First-principles data

TaMoCN (#166) by r²SCAN → volume 10.8 Å³/atom
EuCuSH (#129) by SevenNet-l3i5 (machine-learned potential) → volume 16.0 Å³/atom
PtCu₅Al₄ (#156), biaxial ε_∥ = -3.6%, (0001) plane by GGA-PBEsol → volume 12.8 Å³/atom
Rb₂CdSiTe₄ (#121) by r²SCAN → volume 36.0 Å³/atom
SrPt4As6 (C2/c) by MACE-MPA-0 (machine-learned potential) → volume 20.3 Å³/atom
SrCaNb₂O₆ (#31) by PET-OMat-S (machine-learned potential) → volume 13.1 Å³/atom
PbSi₆CGe₆ (#8) by BEEF-vdW → volume 21.1 Å³/atom
ZrTiO₄ (#109), external pressure of 9 GPa by revTPSS → volume 11.3 Å³/atom
GaAlS₃ (#36) by r2SCAN+D3(BJ) → volume 19.4 Å³/atom
C₂H₆Zn (#14), external pressure of 1 GPa by HSE06+D3 → volume 9.0 Å³/atom
MoCo (#221) by SevenNet-0 (machine-learned potential) (remark: not the ground state) → volume 13.4 Å³/atom
Co₃Ni₅ (#25) by HSE → volume 11.6 Å³/atom
Co2AlSn2 (P-3m1) by r²SCAN → volume 15.8 Å³/atom
Zr₂InB (#166) by GGA-PBEsol → volume 18.9 Å³/atom
Ca2ZrSnS6 (P21/c), -0.8% biaxial strain in the (001) plane by r²SCAN → volume 22.0 Å³/atom
ZnB₂GeN₄ (#121) by PET-OMat-S (machine-learned potential) → volume 8.5 Å³/atom
Sc₃ZnC (#63) by HSE → volume 18.3 Å³/atom
C₁₆H₂₂S₈ (#2) by HSE06+D3(BJ) (remark: doubtful: the cell isn't fully relaxed) → volume 11.6 Å³/atom
CeFe₂Al₃ (#191) by LDA (remark: not the ground state; doubtful) → volume 15.2 Å³/atom
Ca₂RhPt₃ (#166) by GGA-PBEsol → volume 18.0 Å³/atom
CO₂-III (#64), biaxial ε_∥ = +0.75%, (010) plane by PBEsol+D3 → volume 13.2 Å³/atom [experimental value: unstrained CO2 (Pa-3): volume = 14.82 Å³/atom (150 K, diffraction)]
Ca₂LaInSi (#107), biaxial ε_∥ = -1.5%, (001) plane by GGA-PBEsol → volume 27.8 Å³/atom
InAlS2 (I-42d) by r²SCAN → volume 24.8 Å³/atom
RbSbV₂O₆ (#121) by PET-OMat-S (machine-learned potential) → volume 12.0 Å³/atom
Zr4S5Te3 (Pm) by rev-vdW-DF2 → volume 25.7 Å³/atom
Sc3Zn4Si4 (Immm) by GAM → volume 15.4 Å³/atom
FeIrAs (#189) by GGA-PBEsol → volume 14.1 Å³/atom
Sn₄TeS₇ (#156), biaxial ε_∥ = -1.5%, (0001) plane by r2SCAN+D3(BJ) → volume 24.0 Å³/atom
Y₆ScGaN₈ (#10), biaxial ε_∥ = +3%, (001) plane by MACE-MPA-0 (machine-learned potential) → volume 14.4 Å³/atom
Rh₃CoCu₆Al₂ (#8) by SevenNet-0 (machine-learned potential) → volume 12.8 Å³/atom
Pt₃CuAl₂ (#156) by GGA-PBEsol → volume 14.3 Å³/atom
Sc2Cu2S5 (P42/m) by r²SCAN → volume 18.5 Å³/atom